First-principles data

| compound | space group | system | method | remark | result | experiment |
|---|---|---|---|---|---|---|
| Pd2Ni2GeSi3 | Pm | - | DFT-PBEsol | - | volume 14 Å³/atom | - |
| trigonal Al3PAsSb | P3m1 | +2% uniaxial strain along [11-20] | GW (G0W0 from PBE) | - | calculated smallest direct gap 1.004 eV | - |
| tetragonal ordered PbZr0.5Hf0.5O3 | P4/mmm | on the lattice of Pb2ZrTiO6 | DFT-PBEsol | - | mean distance to the nearest neighbour 2.180 Å; mean distance from the Hf site to its 6 nearest neighbours 2.016 Å | - |
| cubic TaWMo2 | Fm-3m | - | SevenNet-0 (machine-learned potential) | - | shear modulus (Hill average) 44.68 GPa; Young's modulus (Hill average) 126.6 GPa; elastic constant C11 310.4 GPa; elastic constant C12 225.0 GPa; elastic constant C44 46.04 GPa; Poisson's ratio (Hill average) 0.417 | - |
| monoclinic Ge2Sb2Se2Te3 | Cm | - | DFT-PBEsol | doubtful: the gap is so narrow that the bands may be inverted | electron effective mass 0.19 m_e | - |
| tetragonal GdOs4Sn6 | I-42m | - | PBE+U | - | volume 22 Å³/atom | - |
| LaPdCu4 | R3m | at 12 GPa | DFT-PBEsol | - | calculated band gap 0.0 eV | - |
| cubic GdNiSb | - | - | DFT-HSE06 | - | calculated band gap 0.4 eV | - |
| InGa2AsSb2 | Cm | +2.4% uniaxial strain along [100] | DFT (LDA) | - | energy relative to the unstrained cell 4.637 meV/atom; uniaxial stress, positive in tension 2.232 GPa | - |
| monoclinic SiC | Cm | - | DFT-PBE | - | density of states within about 0.2 eV of the Fermi level 0.200 states/eV per atom | - |
| YSc2InN4 | R-3m | -1.2% uniaxial strain along [0001] | optB88-vdW | - | electron effective mass 0.40 m_e | - |
| ordered GeS0.5Se0.5 | - | two-dimensional structure, +1% uniaxial strain along a shortest lattice vector | CHGNet 0.3.0 (machine-learned potential) | doubtful: it relaxed to a cell whose proportions differ from the given one's by over 8% | energy relative to the unstrained cell 0.287 meV/atom; uniaxial stress, positive in tension 0.249 N/m | - |
| rhombohedral GaBNSb | R3m | - | DFT (LDA) | - | volume 15 Å³/atom | - |
| monoclinic Mg5Zn2O7 | C2/m | +1.5% uniaxial strain along [010] | DFT-r2SCAN | - | hole mass (harmonic mean over directions) 2.086 m_e; energy relative to the unstrained cell 1.423 meV/atom; uniaxial stress, positive in tension 3.154 GPa | - |
| monoclinic ordered In0.5Ga0.5P0.5As0.5 | Cm | - | DFT-r2SCAN | - | lattice constant a 13.55 Å; lattice constant b 4.079 Å; lattice constant c 11.60 Å; density 4.993 g/cm³; mean distance to the nearest neighbour 2.438 Å; β of the conventional cell 115.3 ° | - |
| rutile GeO2 | P42/mnm | - | DFT-r2SCAN | - | lowest optical phonon at the zone centre (negative if imaginary) 166.3 cm⁻¹ | - |
| MgTiS3 | P4mm | - | rev-vdW-DF2 | - | formation energy -1.2 eV/atom | - |
| trigonal HfNb2N3 | P-3m1 | at 7.5 GPa | DFT-r2SCAN | - | change in volume -2.295 % | - |
| orthorhombic InCrO3 | Pna21 | +2.4% biaxial strain in the (100) plane, other dimensions held | DFT-PBE | - | magnetic moment 0.6 μB/atom | - |
| ScBAs2 | Cm | +3% biaxial strain in the (001) plane | PET-MAD-S 1.6 (machine-learned potential) | - | volume 18 Å³/atom | - |
| tetragonal K2CoPdF6 | P4/mmm | on the lattice of K2CoNiF6 | DFT-PBEsol | - | largest spin moment on one atom 2.364 μB | - |
| hexagonal Ge3P4 | P63/m | - | DFT-PBE | - | density 3.359 g/cm³; mean distance to the nearest neighbour 2.364 Å; lattice constant a 10.04 Å; lattice constant c 3.871 Å; mean distance from the P site to its 3 nearest neighbours 2.379 Å | - |
| AlBNSb | P3m1 | - | rev-vdW-DF2 | - | volume 16 Å³/atom | - |
| orthorhombic ordered Ta0.8Nb0.2N | Amm2 | -1% biaxial strain in the (001) plane | DFT-PBEsol | - | density of states within about 0.2 eV of the Fermi level 0.046 states/eV per atom; energy relative to the unstrained cell 5.843 meV/atom; mean in-plane stress, positive in tension -8.421 GPa | - |
| tetragonal IrPtAl2 | P4/mmm | on the lattice of CoPtAl2 | DFT-PBEsol | - | mean distance to the nearest neighbour 2.551 Å; mean distance from the Ir site to its 8 nearest neighbours 2.548 Å | - |
| orthorhombic ordered Ta0.5Nb0.5TiSi2 | Pmmm | at 2.5 GPa | RPBE | - | density of states within about 0.2 eV of the Fermi level 0.537 states/eV per atom | - |
| trigonal CrMnSe2 | P-3m1 | at 10 GPa | DFT-PBE | not the ground state | change in volume -11.12 % | - |
| rhombohedral ordered Zr1.5Hf1.5N4 | R-3m | - | DFT-PBEsol | - | formation energy -1.7 eV/atom | - |
| Mo3P | I-42m | -0.75% uniaxial strain along [001] | DFT-PBE | - | density of states within about 0.4 eV of the Fermi level 0.666 states/eV per atom | - |
| monoclinic AsP4TaO10 | Pc | - | HSE06@PBE | - | calculated smallest direct gap 3.230 eV | - |
| rhombohedral LiSbS3 | R3c | - | HSE06@PBE | - | calculated smallest direct gap 1.249 eV | - |
| gamma-GaSe | R3m | +0.75% biaxial strain in the (0001) plane | PBE+D3(BJ) | - | volume 25 Å³/atom | unstrained GaSe (P63/mmc): volume 24.24 Å³/atom (diffraction) |